Calculated properties

| Compound | Symmetry | Case | Functional | Result | experiment |
|---|---|---|---|---|---|
| Na2ScAsSe2S2 | P2/m | with the lattice vectors of Na2ScSbSe2S2 | LDA | computed smallest direct gap 1.347 eV | - |
| Na3TaS4 | I-42m | - | SCAN0 | computed smallest direct gap 4.968 eV | - |
| LaSb2O4Cl | P4/mmm | - | HSE06 | computed smallest direct gap 2.538 eV; hole mass (harmonic mean over directions) 0.764 m_e | - |
| SrPdP2O6 | R3 | - | DD-PBE0 | computed smallest direct gap 3.964 eV | - |
| C32H16O6 | P21/c | - | mTASK | computed smallest direct gap 1.223 eV | - |
| He | Fm-3m | - | HSE06+D3 | computed smallest direct gap 20.96 eV | - |
| RbKTiCl6 | I-4 | with the lattice vectors of RbKZrCl6 | LDA | computed smallest direct gap 2.106 eV | - |
| ZnP2 | Pna21 | external pressure of 20 GPa | HSE06 | computed smallest direct gap 2.463 eV; hole mass (harmonic mean over directions) 0.350 m_e | ZnP2 (P21/c) at ambient pressure: hole mass 4.27 m_e (along a, exciton reflectivity and transmission spectra); ZnP2 (P43212) at ambient pressure: smallest direct gap 2.46 eV (at an unstated temperature) |
| InBiV2O8 | I-4 | - | WC | computed smallest direct gap 2.212 eV | - |
| LiNbO3-type ZnTiO3 | - | - | HSE06 | computed smallest direct gap 4.569 eV | ZnTiO3 (R-3): band gap 3.1 eV |
| GeHfO3 | R3m | - | r²SCAN0 | computed smallest direct gap 5.749 eV | - |
| LiBa2CuAs2 | P-6m2 | - | GW (G₀W₀@HSE06) | computed smallest direct gap 1.175 eV | - |